compound & space group & functional & result & experiment \\
\hline
tetragonal FeIrAl2 & No. 123 & DFT (r2SCAN) & net magnetic moment μ 0.00 μ_B/atom & - \\
monoclinic Li3CeBi2S6 & No. 12 & DFT (r2SCAN) & CBM effective mass 1.40 m₀ & - \\
HoRu2Si2 & I4/mmm & DFT (r2SCAN) & principal EFG component V_zz at the Ru site 6.21 ×10²¹ V/m²; ruthenium electric field gradient (EFG) asymmetry parameter 0.00; size of the Ru NMR quadrupolar coupling C_Q 69.1 MHz; position of the highest-frequency peak in the ruthenium NQR spectrum 20.7 MHz; principal EFG component V_zz at the Si site 2.10 ×10²¹ V/m²; silicon electric field gradient (EFG) asymmetry parameter 0.00 & - \\
monoclinic La8ZnSi2 & No. 12 & DFT (r2SCAN) & elastic shear modulus 10.9 GPa; Young's modulus 29.8 GPa; ν 0.36; density 6.21 g/cm^3; bulk modulus B 35.3 GPa; Ranganathan–Ostoja-Starzewski anisotropy index 9.8 & - \\
Ti2CrB6 & P6/mmm & DFT (r2SCAN) & bulk resistivity times mean free path along the axis where the product is largest 22.3 ×10⁻¹⁶ Ω m²; spin polarization P of the electric current 2 % & - \\
monoclinic LaYCrN4 & No. 11 & DFT (r2SCAN) & 5d orbital population per La atom (occupied states) 1.3; occupied La 5d band centre relative to the VBM -2.42 eV; 4f orbital population per La atom (occupied states) 0.2; occupied La 4f band centre relative to the VBM -1.54 eV; 4d orbital population per Y atom (occupied states) 1.3; occupied Y 4d band centre relative to the VBM -2.34 eV & - \\
TaNb6Sb & Pm-3 & DFT (r2SCAN) & CIE L* 81; colour parameter a* 2; b* (CIELAB color) 2; chroma in the CIE L*a*b* colour space 2 & - \\
monoclinic Pd2Pt3Cu3 & No. 12 & DFT (r2SCAN) & absorptive part of the interband relative permittivity at 0.5 eV 115; absorptive part of the interband relative permittivity at 0.75 eV 92; absorptive part of the interband relative permittivity at 1 eV 62; absorptive part of the interband relative permittivity at 1.25 eV 44; absorptive part of the interband relative permittivity at 1.5 eV 33; absorptive part of the interband relative permittivity at 2 eV 22 & - \\
Nb2WSe2S4 & Cm & r2SCAN+rVV10 & average net Bader charge per Nb atom 1.73 e; average net Bader charge per W atom 1.19 e; average net Bader charge per Se atom -0.56 e; average net Bader charge per S atom -0.88 e & - \\
tetragonal Fe6GaSi & No. 123 & DFT (r2SCAN) & Re(ε) at 633 nm -12; optical dielectric constant (imaginary part, 633 nm) 30 & - \\
orthorhombic RbCu2VS4 & No. 40 & DFT (r2SCAN) & 4p orbital population per Rb atom (occupied states) 6.0; occupied Rb 4p band centre relative to the VBM -10.91 eV; 3d orbital population per Cu atom (occupied states) 9.6; occupied Cu 3d band centre relative to the VBM -2.41 eV; 3d orbital population per V atom (occupied states) 3.9; occupied V 3d band centre relative to the VBM -2.96 eV & - \\
monoclinic Ba2B6O9(OH)4 & No. 4 & DFT (r2SCAN) & calculated direct band gap 6.06 eV & - \\
cubic Cu5Sn & No. 216 & DFT (r2SCAN) & absorptive part of the interband relative permittivity at 0.5 eV 126; absorptive part of the interband relative permittivity at 0.75 eV 34; absorptive part of the interband relative permittivity at 1 eV 14; absorptive part of the interband relative permittivity at 1.25 eV 8.0; absorptive part of the interband relative permittivity at 1.5 eV 13; absorptive part of the interband relative permittivity at 2 eV 17 & - \\
monoclinic Sr6AsP3 & No. 14 & r2SCAN+rVV10 & calculated dE_g^dir/d ln V -1.87 eV; bulk modulus B 31.2 GPa & - \\
triclinic Ca4IrIn & No. 2 & DFT (r2SCAN) & calculated E_g 0.00 eV & - \\
defect chalcopyrite ZnGa2Te4 & - & r2SCAN+rVV10 & elastic shear modulus 23.1 GPa; Young's modulus 57.5 GPa; ν 0.24; density 5.64 g/cm^3; bulk modulus B 37.4 GPa; Ranganathan–Ostoja-Starzewski anisotropy index 0.72 & density = 5.67 g/cm³ (defect chalcopyrite, structure type marked uncertain); ZnGa2Te4 (alloy, I-42m): bulk modulus = 39.8 GPa (295 K, diamond-anvil X-ray diffraction to 12.1 GPa) \\
orthorhombic Zr2Zn3Ga3 & No. 47 & DFT (r2SCAN) & shortest Zn–Ga bond length 2.80 Å; shortest Zr–Ga bond length 2.83 Å & - \\
rhombohedral YNi2RhGa4 & No. 166 & DFT (r2SCAN) & Y 4d PDOS at E_F (states/eV/Y atom) 0.61; Ni 3d PDOS at E_F (states/eV/Ni atom) 0.49; Rh 4d PDOS at E_F (states/eV/Rh atom) 0.44; Ga 4s PDOS at E_F (states/eV/Ga atom) 0.042; Ga 4p PDOS at E_F (states/eV/Ga atom) 0.23 & - \\
tetragonal LiCe2CuO2Te2 & No. 115 & DFT (r2SCAN) & CBM effective mass 5.20 m₀ & - \\
C14H6CrO6S & P-1 & r2SCAN+rVV10 & energy offset between the first and second valence bands 0.01 eV & - \\
tetragonal ScFe2B2C & No. 139 & DFT (r2SCAN) & principal EFG component V_zz at the Sc site 2.66 ×10²¹ V/m²; scandium electric field gradient (EFG) asymmetry parameter 0.00; size of the Sc NMR quadrupolar coupling C_Q 14.2 MHz; position of the highest-frequency peak in the scandium NQR spectrum 3.04 MHz; principal EFG component V_zz at the Fe site 1.65 ×10²¹ V/m²; iron electric field gradient (EFG) asymmetry parameter 0.00 & - \\
PbCdI2Br2 & C2/m & r2SCAN+rVV10 & effective hole mass along a direction tilted 6° from the c axis 0.64 m₀; hole effective mass along [010] 1.5 m₀; m_h at 6° to the (100) plane normal 1.7 m₀ & - \\
cubic Ba2Au & No. 225 & DFT (r2SCAN) & 5p orbital population per Ba atom (occupied states) 6.0; normalized first moment of the occupied Ba 5p projected density of states about E_F -14.72 eV; 5d orbital population per Au atom (occupied states) 9.8; normalized first moment of the occupied Au 5d projected density of states about E_F -4.84 eV & - \\
monoclinic LaYNi & No. 11 & DFT (r2SCAN) & σ_abs/V for a small spherical nanoparticle in water at λ = 400–700 nm 18 μm²/μm³; σ_abs/V for a small spherical nanoparticle in water at λ = 700–1350 nm 5.4 μm²/μm³ & - \\
monoclinic CuInTiS3 & No. 11 & hybrid DFT (HSE06) & calculated E_g 0.54 eV & - \\
orthorhombic Ir3ZnB2 & No. 51 & DFT (r2SCAN) & average Bader volume of Ir 16.0 Å3; average Bader volume of Zn 10.8 Å3; average Bader volume of B 6.1 Å3 & - \\
rhombohedral InCr2VO6 & No. 146 & hybrid DFT (HSE06) & calculated direct band gap 3.26 eV & - \\
La2Au12Al7 & P-6 & DFT (r2SCAN) & formation energy -0.57 eV/atom & - \\
orthorhombic GdPoAt & No. 59 & r2SCAN+rVV10 & 6p orbital population per At atom (occupied states) 5.2; occupied At 6p band centre relative to the VBM -2.09 eV & - \\
monoclinic CsCaPSe4 & No. 11 & r2SCAN+rVV10 & shortest P–Se bond length 2.20 Å; shortest Ca–Se bond length 2.95 Å; shortest Cs–Se bond length 3.53 Å & - \\
LaPt4In & F-43m & DFT (r2SCAN) & Pt–Pt nearest-neighbor distance 2.70 Å; shortest La–Pt bond length 3.19 Å; shortest Pt–In bond length 3.19 Å & - \\
monoclinic CH8BeF4LiNO & No. 14 & r2SCAN+rVV10 & K_0 21 GPa & - \\